Computed values

GFN1-xTB (tight binding) run on TiWS2Se2 in Cm, no. 8 (remark: doubtful: it relaxed to a cell whose proportions differ from the given one's by over 8%) finished: volume = 17.4 Å³/atom
N12 run on fluorite-type PtIn2 finished: volume = 21.7 Å³/atom; vs measured: volume = 21.48 Å³/atom (diffraction)
hybrid DFT (HSE06) run on CuCdAlS3 in Cm, no. 8 finished: volume = 20.7 Å³/atom
DFT (PBEsol) run on Mg2GaSbN4 in Pmn21, no. 31 finished: volume = 12.9 Å³/atom
CHGNet 0.3.0+D3(BJ) (machine-learned potential) run on 3R-MoSe2, -1.2% biaxial strain in the (0001) plane finished: volume = 19.5 Å³/atom
DFT (r2SCAN) run on CsRbTe in F-43m, no. 216 finished: volume = 56.3 Å³/atom
DFT (r2SCAN) run on Mo2Ge in P-31m, no. 162 (remark: doubtful: it relaxed to a cell whose proportions differ from the given one's by over 8%) finished: volume = 18.6 Å³/atom
DFT (PBEsol) run on Ba3As2 in P-3m1 finished: volume = 36.5 Å³/atom
WC run on CsAg2Br3 in Immm, no. 71 finished: volume = 31.0 Å³/atom
DFT (LDA) run on Sr2Ir2AlSi in P4mm, no. 99, -3% biaxial strain in the (001) plane finished: volume = 21.7 Å³/atom
CHGNet 0.3.0 (machine-learned potential) run on AlN in Fm-3m, no. 225 finished: volume = 8.4 Å³/atom; vs measured: AlN (P63mc): volume = 10.43 Å³/atom (diffraction)
DFT (PBEsol) run on MgMoTeO6 in P312, no. 149 finished: volume = 11.9 Å³/atom; vs measured: MgMoTeO6 (P21212): volume = 13.12 Å³/atom (296 K, diffraction)
r²SCAN+SOC run on TlAsS2 in R3m, no. 160 finished: volume = 23.3 Å³/atom; vs measured: TlAsS2 (P21/c): volume = 25.73 Å³/atom (diffraction)
DFT (r2SCAN) run on HgZn3Se4 in R3m, no. 160 finished: volume = 24.3 Å³/atom
rVV10 run on SnPt3S6Se2 in P3m1, no. 156 finished: volume = 20.9 Å³/atom
PET-OMAD-S (machine-learned potential) run on PbB2SnO6 in R-3, no. 148 finished: volume = 12.1 Å³/atom
DFT (LDA) run on SnGe2Si in Pmm2 finished: volume = 23.8 Å³/atom
DFT (r2SCAN) run on K2SrMg2S4 in C2/m finished: volume = 27.1 Å³/atom
EAM (force field) run on Ta2WMo in P4/mmm finished: volume = 16.7 Å³/atom
HISS run on AgSn4 in I4/mmm, no. 139 finished: volume = 24.9 Å³/atom
SCAN run on IrB in P-6m2 finished: volume = 10.5 Å³/atom
HSE06+D3(BJ) run on ZrTe2 in R-3m, no. 166 finished: volume = 29.1 Å³/atom
hybrid DFT (HSE06) run on Zn2SnPbSb4 in I-4 finished: volume = 32.4 Å³/atom
r²SCAN+D4 run on 15R-ZnS in R3m, no. 160 finished: volume = 19.4 Å³/atom; vs measured: volume = 19.85 Å³/atom (15-layer polytype, diffraction)
DFT (LDA) run on Sc2SnSb in R-3m, no. 166 finished: volume = 23.6 Å³/atom
HSE12 run on Ba4Te3Se in Pm-3m, no. 221 finished: volume = 41.8 Å³/atom
DFT (PBEsol) run on ZrAuGa in F-43m, no. 216 finished: volume = 20.1 Å³/atom
HSE06+D3(BJ) run on LiSe8 in C2/m finished: volume = 23.5 Å³/atom
MACE-MPA-0 (machine-learned potential) run on Hg2Pd3 in C2/m, no. 12 finished: volume = 17.6 Å³/atom
hybrid DFT (HSE06) run on Cs2MgPbS4 in I-42m, no. 121 finished: volume = 31.1 Å³/atom
LAK run on B20 ReSi finished: volume = 13.7 Å³/atom; vs measured: volume = 13.61 Å³/atom (diffraction)
DFT (PBEsol) run on HgCd3STe3 in P3m1 finished: volume = 31.8 Å³/atom